* ZrWS4 (zirconium tungsten sulfide) (space group P-6m2, #187), +1% (0001) biaxial strain: PBE+D3(BJ) (remark: doubtful: the average over energy may be far from the value at the Fermi level itself, and can even change the other way) average DOS within approximately ±0.2 eV of the Fermi level 0.200 states/eV per atom
* Cu2InGaO4 (space group P-3m1), +2.4% biaxial strain in the (10-10) plane: PBE (remark: without LO-TO splitting) ω_max(Γ) 641 cm⁻¹
* fcc molybdenum: LDA mean atomic volume 15.2 Å³ per atom; vs lab value: Mo (Im-3m): volume = 15.59 Å³/atom (diffraction)
* MgZn5O6 (space group Cm): PBE shortest O nearest-neighbour distance 1.980 angstrom, longest O bond length in the first coordination shell 2.018 angstrom
* hexagonal lanthana: revPBE+D3 calculated band gap E_g 3.92 eV; vs lab value: band gap = 5.7 eV
* ScGe2SbS5 (space group P3m1, #156): HSE06 calculated band gap E_g 1.07 eV
* IrNi intermetallic (space group P4/mmm, #123): LDA calculated band gap E_g 0.00 eV
* ordered Sn0.5Ge0.5Bi2Te4, 2D form, uniaxial strain of +2% in the sheet plane, transverse to the shortest primitive vector: HSEsol (remark: doubtful: the k-points may have missed a band edge, or a crossing of bands) calculated band gap E_g 0.38 eV
* Li3ZnSn intermetallic (space group R3m, #160), uniaxial strain ∥ [0001]: +1.2%: PBE average DOS within approximately ±0.2 eV of the Fermi level 0.216 states/eV per atom, total energy per atom referenced to zero strain 0.628 meV per atom, uniaxial stress (tension positive) 0.933 GPa
* fcc silver: PBEsol average v_F 14.16 10⁵ m/s, Drude ħω_p (rms average over x, y and z) 9.207 eV, direction-averaged ρλ 8.333 10⁻¹⁶ Ω m²; vs lab value: plasma energy = 8.81 eV
* CoCO3 (cobalt carbonate) (space group R-3c, #167): PBE maximum site-projected spin moment 2.488 μB
* InAlS3 (indium aluminum sulfide) (space group R3c, #161), +2% (0001) biaxial strain, out-of-plane dimension fixed: PBEsol average nearest-neighbor distance ⟨d_NN⟩ 2.459 angstrom, shortest S nearest-neighbour distance 2.432 angstrom, longest S bond length in the first coordination shell 2.702 angstrom